Benchmark for Pb2SiSe4 (P21/c)

Volume. Calculations give 28.39 Å³/atom with r²SCAN+rVV10, 30.89 Å³/atom with MACE-MPA-0 (machine-learned potential), 27.88 Å³/atom with PBEsol, 27.74 Å³/atom with PET-OMAD-S (machine-learned potential), 29.88 Å³/atom with r2SCAN, 25.37 Å³/atom with GFN1-xTB (tight binding) and 31.14 Å³/atom with PBE. Experiment gives 27.97 Å³/atom (diffraction).